Ag2ClBr (space group Fmm2) | r2SCAN | volume 31 Å³/atom
barium silver germanide (Ba4AgGe) (space group C2/c) | PBEsol | volume 41 Å³/atom
intermetallic LiCu8 (space group C2/m) | HSE06 | volume 12 Å³/atom
B4P3As (space group P3m1) | PET-MAD-S 1.6+D3(BJ) (machine-learned potential) | volume 12 Å³/atom
HfZr2PtAuNiAl3 (space group Imm2) | HSEsol | volume 17 Å³/atom
Li2PbGeSe4 (space group I-42m) | PBEsol | volume 23 Å³/atom
hafnium zirconium molybdenum germanide (HfZr3Mo2Ge4) (space group Amm2) | PBEsol | volume 17 Å³/atom
Ca2PN3 (space group Cmce) | r2SCAN | volume 13 Å³/atom
intermetallic SrCaAg4Al4 (space group Imma) | r2SCAN | volume 21 Å³/atom
intermetallic ZrFe2Sn (space group Fm-3m) | HSE06 | volume 15 Å³/atom
BaIn2P2 (space group C2/m) | PBEsol | volume 27 Å³/atom; vs lab value: BaIn2P2 (P21/m): volume = 26.92 Å³/atom (90 K, diffraction)
diindium tritelluride (space group C2/m) | LDA | volume 29 Å³/atom; vs lab value: In2Te3 (F-43m): volume = 35.18 Å³/atom (diffraction)
RbKSb2S4 (space group C2) | r2SCAN | volume 32 Å³/atom
bismuth lead tin oxide (Bi2PbSnO6) (space group R3) | MACE-MPA-0 (machine-learned potential) | volume 16 Å³/atom
intermetallic Y3Sn4 (space group Cmcm) | r2SCAN | volume 27 Å³/atom
titanium chromium copper telluride (TiCr3CuTe8) (space group R3m) | r2SCAN | volume 26 Å³/atom
SrRhGa (space group P4/nmm) | PET-OMAD-S (machine-learned potential) | volume 23 Å³/atom
MnP-type NiSi (space group Pnma) | PET-OMat-S (machine-learned potential) | volume 12 Å³/atom; vs lab value: volume = 12.10 Å³/atom (diffraction)
Sc2Te3 (space group Fddd) | PBEsol | volume 28 Å³/atom; vs lab value: volume = 29.41 Å³/atom (298 K, diffraction)
scandium vanadium antimonide (ScVSb) (space group Pnma) | MACE-MPA-0 (machine-learned potential) | volume 20 Å³/atom
Mg2Pd3Sn (space group C2/m) | PET-OMAD-S (machine-learned potential) | volume 16 Å³/atom
barium copper arsenide (BaCuAs) (space group Cmcm) | r2SCAN | volume 25 Å³/atom
Ba3Si2As4 (space group C2/c) | PET-OMat-S (machine-learned potential) | volume 31 Å³/atom; vs lab value: volume = 30.00 Å³/atom (diffraction)
cerium chromium sulfide (CeCrS3) (space group Pnma) | PET-OMat-S (machine-learned potential) | volume 19 Å³/atom
scandium aluminum nitride (ScAl4N5) (space group Immm) | GAM | volume 9 Å³/atom
Al5Ga3N4P4 (space group P1) | PET-MAD-S 1.6 (machine-learned potential) | volume 15 Å³/atom
Ba2VO4 (space group I4/mmm) | PBEsol | volume 15 Å³/atom
NbCoPb (space group F-43m) | HISS | volume 18 Å³/atom
U2AsN2 (space group P-3m1) | LDA (remark: doubtful) | volume 16 Å³/atom
barium lutetium indium oxide (Ba2LuInO5) (space group Cm) | r2SCAN | volume 17 Å³/atom
Ag4MnCoAl2S8 (space group C2) | PBEsol | volume 20 Å³/atom
Ba3Rh3Cu2IrSn6 (space group F222) | PBEsol (remark: doubtful: it relaxed to a cell whose proportions differ from the given one's by over 8%) | volume 24 Å³/atom